- monoclinic La3Al3N2O6 (space group Cm): r2SCAN+D3(BJ) computed smallest direct gap 3.022 eV
- trigonal PdNi6Cu2Sn3 (space group P-3m1), at 6 GPa: PBEsol unit-cell parameter a 4.148 Å, c lattice constant 10.20 Å, mass density 10.29 g/cm³, ⟨dNN⟩ 2.496 Å
- cubic CdAg (space group Pm-3m): PET-OMat-S (machine-learned potential) VRH shear modulus G 16.35 GPa, E_Hill 45.56 GPa, single-crystal elastic constant C11 74.99 GPa, single-crystal elastic constant C12 69.47 GPa, single-crystal elastic constant C44 42.18 GPa, Poisson's ratio from the Hill-averaged bulk and shear moduli 0.394
- cubic BaTiO3 (space group Pm-3m), same cell size and shape as BaTaO3: r2SCAN Poisson's ratio from the Hill-averaged bulk and shear moduli 0.204, longitudinal wave velocity of the polycrystalline aggregate 6.738 km s⁻¹, transverse elastic wave velocity in the polycrystal 4.110 km s⁻¹, elastic Debye temperature θD 564.3 K [experimental value: unstrained BaTiO3 (P4mm): Poisson's ratio 0.3 (ceramic, poled, 5.55 g/cm3), longitudinal speed of sound 5.5 km/s (sample density 5.6 g/cm3), transverse speed of sound 3.16 km/s (ceramic, poled, 90° cut to poling axis)]
- tetragonal NaNbO3 (space group P4/mbm), under biaxial strain of +2% in the (110) plane: PBE computed E_gap 1.6 eV [experimental value: unstrained NaNbO3 (orthorhombic perovskite, Pbcm): band gap 3.45 eV]
- Co3RhAl4 (space group Im-3m), on the lattice of Ru3RhAl4: PET-OMat-S (machine-learned potential) VRH shear modulus G 60.94 GPa, E_Hill 154.8 GPa, single-crystal elastic constant C11 159.8 GPa, single-crystal elastic constant C12 88.53 GPa, single-crystal elastic constant C44 87.30 GPa, Poisson's ratio from the Hill-averaged bulk and shear moduli 0.270
- wurtzite HgTe (space group P63mc), +1.2% biaxial strain in the (11-20) plane: PBE atomic volume 37 Å^3/atom [experimental value: unstrained HgTe (F-43m): volume 33.70 Å³/atom (diffraction)]
- ZB GaAs: LAK atomic volume 24 Å^3/atom [experimental value: volume 22.59 Å³/atom (diffraction)]